Simulation summary

Q: What does HSE06 give for BaCu2Mg [R-3m]?
A: The volume per atom is 25.7 Å³/atom.

Q: What does PBEsol give for SSeSn4Te2 [R-3m]?
A: The volume per atom is 27.8 Å³/atom.

Q: What does r2SCAN give for BaGa [R-3m]?
A: The volume per atom is 39.4 Å³/atom.

Task: estimate the Hartree-Fock result for AgInMnS3 [P1] (+2% (001) biaxial strain).
Answer: volume per atom 27.8 Å³/atom

Task: estimate the rSCAN result for KNbO3 [P4mm] (under uniaxial strain of -4.5% in the [001] direction).
Answer: volume per atom 12.5 Å³/atom
Experiment gives unstrained KNbO3 (P4mm) a volume of 12.98 Å³/atom (diffraction).

Q: What does CHGNet 0.3.0 (machine-learned potential) give for AlBNP [Pmm2] (-2% biaxial strain in the (010) plane) (remark: doubtful: it relaxed to a cell whose proportions differ from the given one's by over 8%)?
A: The volume per atom is 11.5 Å³/atom.

Task: estimate the r2SCAN result for Mg2O3Zn [I4/mmm] (under 8 GPa).
Answer: volume per atom 9.0 Å³/atom

Q: What does HISS give for LaIrRh [Imma]?
A: The volume per atom is 18.5 Å³/atom.